{"compound": "indium antimonide (InSb)", "system": "(110) thin film, slab thickness of about 9 Å", "method": "HSE06@PBE", "EA [eV]": 3.68}
{"compound": "GaAl3In2Se4S2", "system": "freestanding sheet", "method": "PBE+D3(BJ)", "remark": "doubtful", "EA [eV]": 3.84}
{"compound": "SnNaN(11-20) surface", "space_group": "P6_3mc", "system": "5.0 Å thick film", "method": "DFT (LDA)", "EA [eV]": 3.52}
{"compound": "α-germanium selenide", "space_group": "Pnma", "system": "freestanding sheet, 1-layer slab", "measured": "GeSe (Pnma): electron affinity = 4.27 eV (ionisation energy less the band gap)", "method": "DFT (LDA)", "EA [eV]": 3.59}
{"compound": "α-cristobalite silica(001) surface", "space_group": "P4_32_12", "system": "8.8 Å thick film", "measured": "SiO2 (amorphous): electron affinity = 0.9 eV (298 K)", "method": "DFT-PBEsol", "EA [eV]": 4.41}
{"compound": "WSSe", "space_group": "R3m", "system": "freestanding sheet, number of layers: 2", "method": "PBE+D3(BJ)", "remark": "doubtful", "EA [eV]": 4.52}
{"compound": "zinc-blende SiGe", "space_group": "F-43m", "system": "(110) surface, 15.7 Å film, hydrogen-capped", "method": "rSCAN", "EA [eV]": 3.54}
{"compound": "Hf4Se3S5", "space_group": "Cm", "system": "sheet, 3 layers", "method": "r2SCAN+rVV10", "EA [eV]": 5.20}
{"compound": "Al2NP(11-20) surface", "space_group": "R3m", "system": "6.9 Å thick film", "method": "PBE+D3", "EA [eV]": 3.91}
{"compound": "cubic mercury telluride(110) surface", "space_group": "F-43m", "system": "7.1 Å thick film", "measured": "HgTe (F-43m): electron affinity = 5.5 eV", "method": "DFT (LDA)", "EA [eV]": 3.82}
{"compound": "fluorite CdF2", "space_group": "Fm-3m", "system": "(111) surface, 9.5 Å film", "measured": "CdF2 (fluorite, Fm-3m): electron affinity = 4 eV (single crystal, photoemission yield)", "method": "DFT-PBE", "EA [eV]": 5.16}
{"compound": "ScSbS2Te", "system": "freestanding sheet", "method": "DFT-PBE", "remark": "doubtful", "EA [eV]": 4.63}
{"compound": "GaInSe2", "system": "freestanding sheet", "method": "DFT (r2SCAN)", "EA [eV]": 3.96}
{"compound": "Ga5AsSb4(100) surface", "space_group": "Imm2", "system": "6.5 Å thick film", "method": "DFT-PBE", "EA [eV]": 4.49}
{"compound": "wurtzite silicon carbide(11-20) surface", "system": "6.2 Å slab, dangling bonds saturated with H", "method": "DFT-PBEsol", "EA [eV]": 2.03}
{"compound": "wurtzite-derived magnesium germanium nitride(100) surface", "system": "13.7 Å thick film", "method": "DFT-PBEsol", "EA [eV]": 3.46}
{"compound": "Ge3Si2C", "space_group": "Cm", "system": "(010) surface, 3.6 Å film", "method": "DFT-PBEsol", "EA [eV]": 4.21}
{"compound": "AlGaN2(11-20) surface", "space_group": "P3m1", "system": "4.7 Å thick film", "method": "DFT-PBE", "EA [eV]": 3.79}
{"compound": "Ga3Se2S", "system": "freestanding sheet", "method": "DFT-PBEsol", "remark": "doubtful", "EA [eV]": 3.79}
{"compound": "LaSH", "space_group": "P4/nmm", "system": "(100) surface, 12.2 Å film", "method": "DFT-PBE", "EA [eV]": 3.03}
{"compound": "3R-MoSe2", "space_group": "R3m", "system": "sheet, 3 layers", "method": "r2SCAN+rVV10", "remark": "doubtful", "EA [eV]": 4.20}
{"compound": "boron arsenide (BAs)", "space_group": "P6_3/mmc", "system": "freestanding sheet, 1-layer slab", "method": "DFT (r2SCAN)", "EA [eV]": 4.14}
{"compound": "Sn2GeZnO4", "space_group": "Pm", "system": "freestanding sheet, 1-layer slab", "method": "optB88-vdW", "remark": "doubtful", "EA [eV]": 2.16}
{"compound": "BiSrSbO6(11-20) surface", "space_group": "P312", "system": "5.4 Å thick film", "method": "HSE06@PBE", "EA [eV]": 4.94}